DFT results

Q: What does revTPSS give for K2ZrMoO6 in P4/mmm (remark: doubtful: it includes the strain energy of another functional's geometry)?
A: The heat of formation is -2.3 eV atom⁻¹.

Task: estimate the PBEsol result for ordered Hf<sub>0.25</sub>Zr<sub>0.25</sub>Ti<sub>0.5</sub>O<sub>2</sub> in P-4m2 (-1.6% biaxial strain in the (110) plane) (remark: without LO-TO splitting).
Answer: top zone-centre optical mode 687 cm⁻¹

Task: estimate the PBE result for lutetium vanadium silicide (Lu<sub>3</sub>V<sub>2</sub>Si<sub>3</sub>) in Cmcm.
Answer: atomic volume 19 Å³ per atom

Q: What does r2SCAN give for ordered Ge<sub>0.1</sub>Si<sub>0.9</sub> in I-4m2 (on the lattice of SnSi9)?
A: The calculated band gap is 0.8 eV.

Task: estimate the LDA result for manganese telluride (MnTe) in Fm-3m (spins ferromagnetic).
Answer: magnetic moment per atom 2.2 μ_B/atom

Task: estimate the rigid-ion Morse (force field) result for barium strontium titanium oxide (BaSr<sub>2</sub>Ti<sub>3</sub>O<sub>9</sub>) in P-3m1 (+2% biaxial strain in the (11-20) plane, other dimensions held).
Answer: strain-induced change in total energy 11.78 meV atom⁻¹ and average in-plane stress (tensile positive) 7.291 GPa

Q: What does PBEsol give for δ-WN in P-6m2?
A: The atomic volume is 10 Å³ per atom.
Experiment gives it a volume of 10.23 Å³/atom (diffraction).

Task: estimate the LDA result for titanium hafnium molybdenum silicide (Ti<sub>2</sub>HfMoSi<sub>4</sub>) in Pmm2 (remark: doubtful: it relaxed to a cell whose proportions differ from the given one's by over 8%).
Answer: atomic volume 15 Å³ per atom

Q: What does PET-MAD-S 1.6 (machine-learned potential) give for potassium zinc telluride (K<sub>6</sub>ZnTe<sub>4</sub>) in P6<sub>3</sub>mc?
A: The elastic modulus C<sub>44</sub> is 9.98 GPa, the Poisson's ratio from the Hill-averaged bulk and shear moduli is 0.292, the v<sub>L</sub> (polycrystal) is 2.910 km s⁻¹, the v<sub>t</sub> (polycrystal) is 1.577 km s⁻¹ and the θ<sub>D</sub>^el is 154.8 K.

Task: estimate the r2SCAN+rVV10 result for ReWS<sub>2</sub>Se<sub>2</sub> in P-6m2 (+2.25% biaxial strain in the (0001) plane, other dimensions held).
Answer: mean density of states in a window of roughly ±0.2 eV centred on E<sub>F</sub> 0.612 states/eV per atom, strain-induced change in total energy 10.48 meV atom⁻¹ and average in-plane stress (tensile positive) 3.391 GPa

Task: estimate the PBE result for PtCoGeSi in Pm (+1.5% biaxial strain in the (001) plane, other dimensions held).
Answer: mean nearest-neighbour (NN) spacing 2.402 Å, minimum first-shell distance around Ge 2.404 Å and maximum first-shell Ge–neighbour separation r<sub>max</sub> 2.899 Å

Task: estimate the PBE0 result for Mo2SSe2Te in P3m1 (at 2 GPa).
Answer: calculated band gap 1.5 eV

Task: estimate the r2SCAN+rVV10 result for ordered GeSe<sub>0.5</sub>Te<sub>0.5</sub> in Pmn2<sub>1</sub> (+3.38% shear strain between [001] and [010]) (remark: doubtful: two programs disagree under rev-vdW-DF2).
Answer: minimum first-shell distance around Se 2.537 Å

Q: What does EAM (force field) give for MgAg in R-3m (remark: doubtful: it relaxed to a cell whose proportions differ from the given one's by over 8%)?
A: The frequency of the lowest Γ-point optical mode (negative values denote imaginary frequencies) is 91.78 cm⁻¹.

Q: What does SevenNet-0 (machine-learned potential) give for In<sub>3</sub>AsSb<sub>2</sub> in I4/mmm (-4.5% biaxial strain in the (001) plane)?
A: The strain-induced change in total energy is 29.30 meV atom⁻¹ and the average in-plane stress (tensile positive) is -2.400 GPa.

Task: estimate the MACE-MPA-0 (machine-learned potential) result for Al<sub>2</sub>NP in R3m.
Answer: Voigt–Reuss–Hill shear modulus 53.11 GPa, polycrystalline Young's modulus (Hill) 137.8 GPa, elastic modulus C<sub>11</sub> 174.6 GPa, elastic modulus C<sub>12</sub> 76.63 GPa, elastic modulus C<sub>13</sub> 67.12 GPa and elastic modulus C<sub>33</sub> 262.1 GPa

Q: What does PBEsol give for the Ag-Cu-Al compound AgCuAl<sub>2</sub> in P-6m2?
A: The mean density of states in a window of roughly ±0.2 eV centred on E<sub>F</sub> is 0.266 states/eV per atom and the Fermi velocity averaged over the Fermi surface is 8.590 10⁵ m/s.

Task: estimate the LDA result for Ta2MoHg in Fm-3m (remark: doubtful).
Answer: total DOS at the Fermi energy 0.278 states/eV per atom

Q: What does HSE06@PBE give for a free-standing 2D crystal of ordered GaTe<sub>0.5</sub>Se<sub>0.5</sub>?
A: The calculated band gap is 2.0 eV.

Q: What does PBE give for yttrium zirconium oxide (Y<sub>2</sub>ZrO<sub>5</sub>) in Cmcm?
A: The atomic volume is 16 Å³ per atom.

Q: What does r2SCAN give for platinum palladium nickel silicide (Pt<sub>2</sub>PdNiSi<sub>4</sub>) in Pm?
A: The mean density of states in a window of roughly ±0.2 eV centred on E<sub>F</sub> is 0.242 states/eV per atom.

Task: estimate the PBEsol result for c-Na<sub>3</sub>PS<sub>4</sub> (+4.5% uniaxial strain along [111]).
Answer: a-axis lattice constant 6.936 Å, ρ<sub>calc</sub> 2.278 g/cm^3, mean nearest-neighbour (NN) spacing 2.334 Å, minimum first-shell distance around S 2.058 Å, maximum first-shell S–neighbour separation r<sub>max</sub> 2.077 Å and strain averaged over the two transverse directions -1.928 %
As measured, unstrained Na3PS4 (cubic, I-43m) has a = 6.997 Å and a density of 2.2 g/cm³ (approximate value).

Q: What does r2SCAN+D3(BJ) give for MgZn3O4 in Amm2 (-3.6% uniaxial strain along [010])?
A: The strain-induced change in total energy is 5.793 meV atom⁻¹ and the uniaxial tensile stress (negative in compression) is -4.494 GPa.

Task: estimate the LDA result for rhodium platinum oxide (RhPtO<sub>4</sub>) in Cmmm (+1.5% uniaxial strain along [010]) (remark: doubtful: the average over energy may be far from the value at the Fermi level itself, and can even change the other way).
Answer: mean density of states in a window of roughly ±0.2 eV centred on E<sub>F</sub> 0.666 states/eV per atom